DFT results

According to PET-OMAD-S (machine-learned potential), LiRuZn2 (Fm-3m, cubic) has a GH of 42.39 GPa, a modulus of elasticity (Hill average) of 113.8 GPa, an elastic tensor component C11 of 139.8 GPa, an elastic tensor component C12 of 111.0 GPa, an elastic tensor component C44 of 83.92 GPa and an isotropic Poisson ratio (VRH) of 0.343.

At the PBE+U level, ScMn2NbO6 (R3, rhombohedral) shows a highest spin moment of any atom of 4.590 μB.

According to revTPSS, TaSi3C4 (P3m1, trigonal) has a density of states within about 0.4 eV of the Fermi energy of 0.156 states/eV per atom.

According to MACE-MPA-0+D3(BJ) (machine-learned potential), SnGeSi2O8 (P3m1, trigonal) has a lowest zone-center optical phonon frequency (negative if imaginary) of -233.4 cm^-1.

At the PET-OMAD-S (machine-learned potential) level, nickel disilicide (Fm-3m, cubic) (-1.5% uniaxial strain along [001]) shows a strain energy of 1.134 meV/atom and a uniaxial normal stress (compression negative) of -1.887 GPa.

According to DFT-LDA, Ba2ZrSnO6 (P4/mmm) (-1.2% biaxial strain in the (001) plane) has a computed direct gap Eg,dir of 2.542 eV. As measured, unstrained BaZr0.5Sn0.5O3 (alloy, Pm-3m) has a band gap of 4.2 eV (UV-vis diffuse reflectance at room temperature).

According to SCAN, Zn2GaAl3O8 (Cm) (+0.8% biaxial strain in the (100) plane) (remark: doubtful) has a hole conductivity effective mass (directional harmonic mean) of 1.551 m0.

At the GGA-PBEsol level, KLiMn2O4 (Pmm2, orthorhombic) (remark: doubtful) shows an electron effective mass m* of 3.22 m0.

At the GGA-PBEsol level, HfNiGe2 (Pmn21, orthorhombic) shows a density of states within about 0.2 eV of the Fermi energy of 0.383 states/eV per atom.

According to PET-OMAD-S (machine-learned potential), Ge4ScBi3Te10 (Pm) (+0.75% biaxial strain in the (001) plane) has a strain energy of 1.008 meV/atom and a ⟨σ∥⟩ (tension positive) of 0.683 GPa.

According to SevenNet-l3i5 (machine-learned potential), In8N7Sb (Cm, monoclinic) (remark: without LO-TO splitting) has a highest optical phonon frequency at Γ of 507 cm^-1.

At the MACE-MPA-0 (machine-learned potential) level, ordered Sn0.5Ge0.5 (R-3m, rhombohedral) (+1.5% biaxial strain in the (0001) plane) shows an atomic volume of 30 A^3/atom.

At the PET-OMat-S (machine-learned potential) level, L12 Ni3Pt shows a GH of 89.00 GPa, a modulus of elasticity (Hill average) of 233.5 GPa, an elastic tensor component C11 of 284.3 GPa, an elastic tensor component C12 of 168.1 GPa, an elastic tensor component C44 of 118.5 GPa and an isotropic Poisson ratio (VRH) of 0.312.

At the PET-OMat-S+D3(BJ) (machine-learned potential) level, caesium hafnium chloride (Fm-3m, cubic) shows an atomic volume of 31 A^3/atom.

At the GGA-PBE level, TaIr2Ag (Fm-3m, cubic) shows an atomic volume of 16 A^3/atom.

At the r2SCAN meta-GGA level, GeSi3 (R-3m) (remark: without LO-TO splitting) shows a highest optical phonon frequency at Γ of 525 cm^-1. In experiments on Si0.75Ge0.25 (diamond-type random alloy, Fd-3m), the highest zone-centre phonon is 502 cm⁻¹ (film, 300 K, Raman scattering).

According to GGA-PBEsol, Cs2AuF4 (I4/mmm, tetragonal) (-1.2% biaxial strain in the (001) plane) has a unit-cell edge length a of 4.629 angstrom, a c of 13.92 angstrom, a density of 5.997 g/cc, an average nearest-neighbor distance of 2.397 angstrom, a shortest Au–neighbor distance in the first coordination shell of 2.095 angstrom and a maximum first-shell bond length around gold of 2.315 angstrom.

At the GGA-PBEsol level, ordered Ga0.25Al0.75As (Amm2, orthorhombic) (+3% uniaxial strain along [100], other dimensions held) (remark: doubtful) shows a direction-averaged n(0) of 3.299. In the lab, Ga0.25Al0.75As (alloy, F-43m) shows a refractive index of 3.027 (film, at 1550 nm, m-line grating coupling).

At the HSEsol level, a two-dimensional (2D) nanosheet of ordered SnS1.5Se0.5 (remark: doubtful) shows an E_vac − E_CBM of 5.0 eV.

At the PBE+D3(BJ) level, ordered W0.5Mo0.5S2 (R3m, rhombohedral) (-0.75% uniaxial strain along [1-100]) shows a unit-cell edge length a of 3.138 angstrom, a c of 36.12 angstrom, a density of 6.567 g/cc, an average nearest-neighbor distance of 2.397 angstrom, a shortest W–neighbor distance in the first coordination shell of 2.401 angstrom and a maximum first-shell bond length around tungsten of 2.408 angstrom.

At the GGA-PBE level, Ho2Ni3Ge5 (Ibam) shows a formation energy of -0.6 eV/atom.

According to DFT-LDA, HfSn3O8 (Pm, monoclinic) has a computed electronic band gap of 2.1 eV.

According to GGA-PBE, ordered In0.8Ga0.2As (I-4m2, tetragonal) has a density of 5.286 g/cc, an average nearest-neighbor distance of 2.630 angstrom, a unit-cell edge length a of 4.314 angstrom, a c of 30.50 angstrom and a ⟨d⟩ from the As site to its 4 NNs of 2.643 angstrom.

At the GGA-PBEsol level, ThCr2Si2 (I4/mmm) (+2% biaxial strain in the (001) plane) shows a density of states within about 0.2 eV of the Fermi energy of 0.684 states/eV per atom, a highest spin moment of any atom of 2.153 μB, a strain energy of 6.315 meV/atom and a ⟨σ∥⟩ (tension positive) of 3.597 GPa. In the lab, ThCr2Si2 (I4/mmm) shows an ordered moment of 1.2 μB (for Cr, give or take 0.15, at 1.5 K, by neutron diffraction, on a powder).

At the GGA-PBE level, hexagonal YPdAl shows a computed electronic band gap of 0.0 eV.

At the PET-MAD-S 1.6 (machine-learned potential) level, In5PAs3Sb (Cm) shows a formation energy of -0.3 eV/atom.

At the GGA-PBEsol level, Zr3GeO8 (I-42m, tetragonal) (+2.4% biaxial strain in the (001) plane) (remark: doubtful) shows a strain energy of 17.99 meV/atom.

At the PBE+D3(BJ) level, ordered Sn1.5Ge1.5N4 (R-3m, rhombohedral) (+0.75% biaxial strain in the (0001) plane) (remark: doubtful) shows a hole conductivity effective mass (directional harmonic mean) of 1.050 m0.

According to GGA-PBEsol, half-Heusler titanium nickel stannide has a bulk modulus B0 of 138 GPa. When it is measured, the bulk modulus is 124.9 GPa.

According to GGA-PBE, titanium(IV) oxide (anatase) (+2.4% biaxial strain in the (001) plane, other dimensions held) has a hole conductivity effective mass (directional harmonic mean) of 1.482 m0, a strain energy of 17.34 meV/atom and a ⟨σ∥⟩ (tension positive) of 9.675 GPa. In experiments on unstrained TiO2 (anatase, I41/amd), the hole mass is 0.8 m_e.

At the DFT-LDA level, beta-elemental tin (I41/amd, tetragonal) shows an elastic tensor component C13 of 37.35 GPa, an elastic tensor component C33 of 93.82 GPa, an elastic tensor component C44 of 26.43 GPa and an isotropic Poisson ratio (VRH) of 0.316. Experiment gives Sn (I41/amd) a C13 of 39.1 GPa (tetragonal, single crystal, 298 K), a C33 of 87 GPa (tetragonal, single crystal, 298 K, adiabatic), a C44 of 22.03 GPa (β-Sn (white), 300 K) and a Poisson's ratio of 0.33 (beta (white tin)).

At the r2SCAN meta-GGA level, ZrTi2 (P6/mmm, hexagonal) (+1.5% biaxial strain in the (0001) plane) shows a computed electronic band gap of 0.0 eV.